Simulation summary

Mg<sub>2</sub>Li<sub>2</sub>GeO<sub>5</sub> in P2<sub>1</sub> / GGA-PBEsol / magnetization M 0.0 μB per atom
BaBiTeS2 in Pm / a learned potential, harmonic, on a structure that the potential relaxed and DFT didn't / lowest zone-center optical phonon frequency (MLIP, imaginary shown as negative) 20 cm^-1 / MLIP highest zone-center phonon frequency without the non-analytical correction 436 cm^-1 / lowest phonon frequency at cell-doubling wavevectors from a machine-learning potential (negative if imaginary) 10 cm^-1 / largest imaginary phonon frequency from a machine-learning potential (given as negative, 0 if none) 0 cm^-1 / highest phonon frequency from a machine-learned interatomic potential 442 cm^-1 / mean phonon frequency ⟨ω⟩ (MLIP) 134 cm^-1
Li<sub>2</sub>Se (lithium selenide) in Pnma / r²SCAN / cell volume per atom 17 A^3/atom [lab value: Li2Se (Fm-3m): volume 18.05 Å³/atom (diffraction)]
CuNiS6 in Pnn2 / r²SCAN+rVV10 / cell volume per atom 17 A^3/atom
Pt<sub>3</sub>Y in P6<sub>3</sub>/mmc / GGA-PBE / calculated density 15.77 g/cc / E<sub>compound</sub> − E<sub>competing</sub> phases 54 meV/atom / E<sub>coh</sub> 6.13 eV atom⁻¹ / electronic density of states at the Fermi level N(E<sub>F</sub>) 0.96 per eV per atom
RuSbO4 in I41md / r²SCAN / ferromagnetic stabilization energy relative to the lowest competing magnetic order -13 meV per magnetic atom
Cr<sub>2</sub>SbAsO<sub>6</sub> in R3 / HSE / calculated E<sub>g</sub> (direct) 4.32 eV / calculated density 4.25 g/cc
CoMn<sub>2</sub>P<sub>2</sub> in P-4m2 / r²SCAN / calculated density 5.70 g/cc / E<sub>compound</sub> − E<sub>competing</sub> phases 52 meV/atom / E<sub>coh</sub> 4.15 eV atom⁻¹ / electronic density of states at the Fermi level N(E<sub>F</sub>) 0.33 per eV per atom
FeZr<sub>6</sub>Te<sub>2</sub> in P-62m / r²SCAN / site magnetic moment (max.) 1.81 μ_B / μ<sub>0M</sub> 0.08 T / abs(P(E<sub>F</sub>)) 3 %
MnTiI4 in C2/m / r²SCAN+U+rVV10 (remark: the magnetic order is undecided) / site magnetic moment (max.) 4.61 μ_B / μ<sub>0M</sub> 0.00 T / ferromagnetic stabilization energy relative to the lowest competing magnetic order -4 meV per magnetic atom
BeU<sub>2</sub>B in Cm / GGA-PBE / cell volume per atom 14 A^3/atom
alpha-iron disilicide / r²SCAN / calculated density 5.06 g/cc / E<sub>compound</sub> − E<sub>competing</sub> phases 71 meV/atom / E<sub>coh</sub> 4.88 eV atom⁻¹ / electronic density of states at the Fermi level N(E<sub>F</sub>) 0.30 per eV per atom [lab value: density 4.74 g/cm³ (tetragonal, 298 K)]
LiGe<sub>4</sub>P<sub>3</sub> in Amm2 / r²SCAN / calculated density 3.88 g/cc / E<sub>coh</sub> 3.55 eV atom⁻¹ / electronic density of states at the Fermi level N(E<sub>F</sub>) 0.01 per eV per atom
NaCrF6 in R-3 / r²SCAN / formation energy -2.6 eV atom⁻¹
ThBeO<sub>3</sub> in R-3c / r²SCAN / formation energy -3.5 eV atom⁻¹
HfK<sub>2</sub>S<sub>3</sub> in Cmc2<sub>1</sub> / G0W0 with the Bethe-Salpeter equation (from r²SCAN) / calculated optical gap E<sub>opt</sub> from G_0W_0 plus the Bethe-Salpeter equation 3.10 eV / lowest zero-momentum exciton energy E<sub>X</sub> (G0W0/BSE) 3.10 eV / calculated exciton binding energy E<sub>b</sub> accounted for in the optical band gap 0.74 eV
ZnOs<sub>5</sub>B<sub>4</sub> in P-6m2 / GGA-PBE / calculated density 15.62 g/cc / E<sub>compound</sub> − E<sub>competing</sub> phases 52 meV/atom / E<sub>coh</sub> 6.95 eV atom⁻¹ / electronic density of states at the Fermi level N(E<sub>F</sub>) 0.39 per eV per atom
Pd<sub>2</sub>ZrSi<sub>2</sub> in I4/mmm / r²SCAN / formation energy -0.8 eV atom⁻¹
ordered Hf<sub>0.5</sub>Ti<sub>0.5</sub>NbRu<sub>2</sub> in P4/mmm / GGA-PBE / K<sub>0</sub> 220 GPa
rhombohedral double perovskite lanthanum nickel manganite / GGA-PBE / cell volume per atom 12 A^3/atom
perovskite GaLuO<sub>3</sub> in Pnma / HSE / calculated E<sub>g</sub> (direct) 5.72 eV / calculated density 9.08 g/cc / E<sub>compound</sub> − E<sub>competing</sub> phases 48 meV/atom [lab value: GaLuO3 (phase not stated): density 8.8 g/cm³]
WCr<sub>3</sub>O<sub>6</sub> in R3 / r²SCAN+U / site magnetic moment (max.) 2.50 μ_B / μ<sub>0M</sub> 0.00 T / ferromagnetic stabilization energy relative to the lowest competing magnetic order -110 meV per magnetic atom
SnAuTb in P6<sub>3</sub>mc / r²SCAN / cell volume per atom 24 A^3/atom
CsEuCl<sub>3</sub> (cesium europium chloride) in Pnma / GGA-PBE / calculated density 3.62 g/cc / E<sub>compound</sub> − E<sub>competing</sub> phases -17 meV/atom / E<sub>coh</sub> 3.68 eV atom⁻¹
PdTl<sub>2</sub>Br<sub>4</sub> in P4/mmm / HSE / calculated bandgap 1.4 eV
Eu<sub>2</sub>IBrF<sub>2</sub> in Pmma / r²SCAN+rVV10 / cell volume per atom 24 A^3/atom
Ag<sub>14</sub>Mn<sub>3</sub>Cs<sub>2</sub> in R-3m / r²SCAN / magnetization M 0.7 μB per atom
CrKPO<sub>4</sub> in Pmn2<sub>1</sub> / r²SCAN / cell volume per atom 15 A^3/atom
AlKTe<sub>2</sub> in C2/c / r²SCAN+rVV10 / magnetization M 0.0 μB per atom
Hg<sub>2</sub>CsCl<sub>3</sub> in P4/mmm / r²SCAN+rVV10 / calculated density 5.20 g/cc / E<sub>compound</sub> − E<sub>competing</sub> phases 124 meV/atom / E<sub>coh</sub> 2.18 eV atom⁻¹
SrBCCl in Cmce / r²SCAN / calculated density 3.73 g/cc / E<sub>compound</sub> − E<sub>competing</sub> phases 2 meV/atom / E<sub>coh</sub> 5.53 eV atom⁻¹
CsYZnTe3 in R3m / r²SCAN / formation energy -1.3 eV atom⁻¹